Simulation summary

When monoclinic copper germanium sulfide (Cc) is calculated with HSE06 hybrid DFT, the calculated band gap is 1.44 eV. Measurements on it find a band gap of 1.59 eV (exciton photoluminescence). We ran GW (G0W0 from HSE06) on LiBSe₂ (I4̄2d) and found that its calculated band gap is 3.34 eV. We ran HSE06@PBE on mercurous sulfate (P2/c) (+1.2% (001) biaxial strain) and found that its calculated band gap is 2.95 eV. We ran HSE06 hybrid DFT on Pd₃Se₄ (Fd3̄m) and found that its calculated band gap is 0.00 eV. When ordered GeSe₀.₅Te₀.₅ (Cm) (+3% biaxial (001) strain at constant perpendicular cell length) is calculated with GW (G0W0 from r2SCAN), the calculated band gap is 0.74 eV. We ran HSE06+D3(BJ) on ZrSn2Se6 (P-3m1) and found that its calculated band gap is 1.11 eV. We ran vdW-DF-C09 on Ba₂PbTiO₆ (Fm3̄m) (+3% biaxial (001) strain at constant perpendicular cell length) and found that its calculated band gap is 0.70 eV. We ran DFT (PBEsol) on Lu2C2N4O (C2/c) (-1.5% biaxial strain in the (001) plane) and found that its calculated band gap is 3.42 eV. We ran HSE06 hybrid DFT on Sc₂FeGe₄Sn₂ (I4/mmm) and found that its calculated band gap is 0.00 eV. We ran rev-vdW-DF2 on SbTeSe4 (P2/m) and found that its calculated band gap is 0.00 eV. We ran r2SCAN meta-GGA on Cr₄Ru (I4/m) (-3% (100) biaxial strain) and found that its calculated band gap is 0.00 eV. We ran DFT-LDA on Mn2PtPdNi4 (Pmm2) and found that its calculated band gap is 0.00 eV.